First-principles data

compound; space group; system; method; remark; result; measured
C3S2; Cmce, #64; -; HSE; -; computed smallest valence-to-conduction band separation at the same k-point 2.51 eV; -
TiN4O12; P21/c, #14; -; r2SCAN+rVV10; -; incompressibility 13 GPa; -
Sr6CdZrB6O18; R-3, #148; -; a fit to the RPA's screening (on r2SCAN's bands); -; inverse screening length 1.43 Å⁻¹; -
Ta3ScO9; P21/m, #11; -; r²SCAN; -; "κ_L along a at 300 K (BTE, r2SCAN) 2.51 W/m·K; κ_ph(300 K) parallel to b from the Peierls–Boltzmann equation at the r²SCAN level 5.09 W/m·K; c-axis κ_lat at 300 K from first-principles Boltzmann transport (r²SCAN) 2.81 W/m·K; mean free path above which phonons carry half of the heat at 300 K (Boltzmann transport, r²SCAN) 10.1 nm; lattice contribution to the thermal conductivity at 300 K (directional average, single isotope per element, r2SCAN + BTE) 3.47 W/m·K; r2SCAN BTE 4ph share of heat-carrying phonon scattering at T = 300 K 14.0 %"; -
GaTa2Sb3; P-4m2, #115; -; r²SCAN; -; "current spin polarization P (majority minus minority) 0.00 %; minimum plasma frequency over all directions 1.75 eV; ħω_p (largest principal component) 2.13 eV; resistivity scaling figure of merit ρ_0 × λ 44.2 10⁻¹⁶ Ω m²; best-axis ρλ product 37.8 10⁻¹⁶ Ω m²; ρλ along the worst axis 66.8 10⁻¹⁶ Ω m²"; -
Ag2CaGeSe4(0 0 1) surface; I222, #23; -; r2SCAN+rVV10; -; E_vac − E_VBM 5.46 eV; -
MgZn2S3; Cmc21; -; r²SCAN; -; incompressibility 71 GPa; -
La4O4Se2S; Amm2, #38; -; r²SCAN; -; largest eigenvalue of κ_lat (r2SCAN, phonon BTE, T = 300 K) 5.61 W/m·K; -
Ta3TiB8; P6/mmm, #191; -; r²SCAN; -; "shear modulus μ 227.8 GPa; Young modulus 546 GPa"; -
Nb2Bi2CaO9; Cmc21, #36; -; r²SCAN; -; high-frequency dielectric constant ε_∞ (r2SCAN) 5.54; -
Sn3SrSe4; R3m, #160; -; HSEsol; -; "computed smallest valence-to-conduction band separation at the same k-point 0.43 eV; computed fundamental gap including spin–orbit effects 0.31 eV; theoretical density 5.59 g cm⁻³; formation energy with respect to competing phases 28 meV per atom"; -
HfTi2Ge; Cmcm; -; r2SCAN with the coupling to phonons; -; electronic specific heat coefficient γ calculated with r2SCAN 11.01 mJ/(mol K²); -
1T-IrTe2; -; -; r2SCAN+D4; -; "ħω_p (largest principal component) 5.44 eV; resistivity scaling figure of merit ρ_0 × λ 13.5 10⁻¹⁶ Ω m²; best-axis ρλ product 11.4 10⁻¹⁶ Ω m²; ρλ along the worst axis 21.1 10⁻¹⁶ Ω m²"; -
NiSm3Si2; Pnma, #62; -; r²SCAN; -; enthalpy of formation -0.76 eV atom⁻¹; -
Ba2Cd3Bi4; Cmce; -; r²SCAN; -; "theoretical density 8.28 g cm⁻³; formation energy with respect to competing phases 14 meV per atom; cohesive energy (E_coh) 2.41 eV atom⁻¹; density of states at the Fermi level 0.33 per eV per atom"; -
Zn2SrO3; Immm, #71; -; HSE; -; V/N 12.4 Å³ per atom; -
GaAuZr; P-6m2, #187; -; r²SCAN; -; enthalpy of formation -0.68 eV atom⁻¹; -
PbCdY(10-10) surface; P-62m, #189; -; r²SCAN; -; specific surface energy 0.62 J/m2; -
CdPo; F-43m; -; r²SCAN; -; V/N 38.5 Å³ per atom; volume = 37.01 Å³/atom (diffraction)
Hf4Se(1 1 2) surface; I-42d, #122; -; r²SCAN; -; specific surface energy 1.53 J/m2; -
W2CuLaO8; P-1, #2; -; HSE; without LO-TO splitting; highest Γ-point phonon frequency 953 cm⁻¹; -
AcSi3; P63/mmc, #194; -; r²SCAN; -; "theoretical density 6.04 g cm⁻³; formation energy with respect to competing phases 123 meV per atom; cohesive energy (E_coh) 4.71 eV atom⁻¹; density of states at the Fermi level 0.40 per eV per atom"; -
LBO (LiB3O5); Pna21, #33; (2 1 0) facet; r²SCAN; -; specific surface energy 0.82 J/m2; -
KNaMg2Si4O10F2; C2/m; -; r²SCAN; -; "shear modulus μ 29 GPa; Young modulus 76 GPa"; -
ScSi2; Cmcm; -; r²SCAN; -; "shear modulus μ 74 GPa; Young modulus 176 GPa"; -
cubic Laves phase Pt2Y; -; -; G0W0 from r2SCAN; -; "G0W0 quasiparticle lifetime of electrons 2 eV above the Fermi level 6.1 fs; mean free path for inelastic scattering of 2 eV electrons at the G0W0 level 1.7 nm; mean free path for inelastic scattering of 5 eV electrons at the G0W0 level 0.69 nm; τ_h at 2 eV (G₀W₀) 8.8 fs; inelastic mean free path (IMFP) of 2 eV holes from G₀W₀ 2.2 nm"; -
NdPr2Si4; Immm, #71; -; rev-vdW-DF2; -; V/N 22.6 Å³ per atom; -
MgCo2O4; Fd-3m; (100) surface, no spin; r²SCAN; -; specific surface energy 1.59 J/m2; -
SrGe2; Pnma, #62; -; r²SCAN; -; "electronic dielectric constant 13.23; frequency of the lowest-lying optic mode at the zone centre 49 cm⁻¹; highest zone-centre vibrational frequency including the LO shift 290 cm⁻¹; largest eigenvalue of the static dielectric tensor 21.8"; -
antiperovskite InNd3C; -; -; r2SCAN, harmonic; -; "lowest Γ-point optical phonon frequency (r2SCAN, negative if imaginary) -135 cm⁻¹; r2SCAN frequency of the highest-lying Γ phonon before the LO-TO correction 145 cm⁻¹; lowest phonon frequency at cell-doubling wave vectors from r2SCAN (negative values denote imaginary modes) 16 cm⁻¹; phonon ω_min (r2SCAN, negative if imaginary, else 0) -135 cm⁻¹; maximum phonon frequency (r2SCAN) 451 cm⁻¹"; -
Rh2Pd3; R-3m; -; r²SCAN; -; V/N 14.4 Å³ per atom; -
ordered MgSe0.8S0.2; Immm, #71; -; Boltzmann equation in r2SCAN; -; "fraction of the phonon thermal conductivity carried by interband tunneling at 300 K (r2SCAN BTE) 6.35 %; κ_ph anisotropy ratio (max/min, 300 K, r2SCAN-BTE) 1.23; lattice contribution to the thermal conductivity along the least conducting axis at 300 K, calculated by solving the BTE with the r²SCAN functional 5.13 W/m·K; r2SCAN BTE mode-averaged phonon linewidth normalized by frequency at 300 K 3.23 %; average lattice thermal conductivity at 300 K from the Boltzmann transport equation with r2SCAN 5.69 W/m·K"; -